rev-vdW-DF2 run on tetragonal Al2PSb (P-4m2), +2.4% uniaxial strain along [100] finished: volume = 25.4 Å³/atom
PBE+D3(BJ) run on monoclinic Br2CdCl2Zn (Cm), +3% biaxial strain in the (100) plane finished: volume = 26.1 Å³/atom
CHGNet 0.3.0 (machine-learned potential) run on austenite (Fe) (remark: not the ground state) finished: volume = 10.7 Å³/atom; vs experiment: volume = 11.58 Å³/atom (diffraction)
PBE+U run on Gd3Ru8B2C4 (Fmmm) finished: volume = 13.3 Å³/atom
DFT (PBE) run on tetragonal InN2Sc (P4/mmm) finished: volume = 12.2 Å³/atom
r2SCAN meta-GGA run on Sr2MnO4 (I4/mmm), -1% uniaxial strain along [110] finished: volume = 12.8 Å³/atom; vs experiment: unstrained Sr2MnO4 (I4/mmm): volume = 12.80 Å³/atom (diffraction)
MACE-MPA-0 (machine-learned potential) run on tetragonal CdCl4Zn (I-4) (remark: doubtful: it relaxed to a cell whose proportions differ from the given one's by over 8%) finished: volume = 32.8 Å³/atom
DFT (PBEsol) run on rhombohedral CdSe5Zn4 (R3m) finished: volume = 23.5 Å³/atom